DFT results

Ge2SeTe, sheet, uniaxial strain εyy = -2%, y in-plane and ⊥ shortest lattice vector; r2SCAN+rVV10; cell parameter a 4.065 angstrom; b-axis lattice constant 4.264 angstrom; average nearest-neighbour interatomic distance 2.616 angstrom; out-of-plane distance between the outermost atoms 8.756 angstrom; minimum distance from Te to its nearest neighbors 2.760 angstrom; lateral strain ε_lat (in-plane) 0.778 %
tetragonal B3Cr5 (I4/mcm); GGA-PBE; cell parameter a 5.434 angstrom; unit cell dimension c 9.940 angstrom; D_calc 6.618 g/cc; average nearest-neighbour interatomic distance 2.087 angstrom; minimum distance from Cr to its nearest neighbors 2.159 angstrom; longest Cr bond length in the first coordination shell 2.483 angstrom [experiment: a = 5.37, c = 10.188 Å (diffraction)]
monoclinic CdO3Zn2 (Cm), under biaxial strain of +2.4% in the (001) plane; GGA-PBEsol; cell parameter a 17.77 angstrom; b-axis lattice constant 3.394 angstrom; unit cell dimension c 5.736 angstrom; D_calc 5.951 g/cc; average nearest-neighbour interatomic distance 2.013 angstrom; minimum distance from O to its nearest neighbors 1.943 angstrom
tetragonal O9PbSn3Sr2 (P4/mmm), external pressure of 4 GPa; GGA-PBE; cell parameter a 4.081 angstrom; unit cell dimension c 12.24 angstrom; D_calc 7.188 g/cc; average nearest-neighbour interatomic distance 2.206 angstrom; ⟨dNN⟩ (Sn site, 6-fold coordination) 2.041 angstrom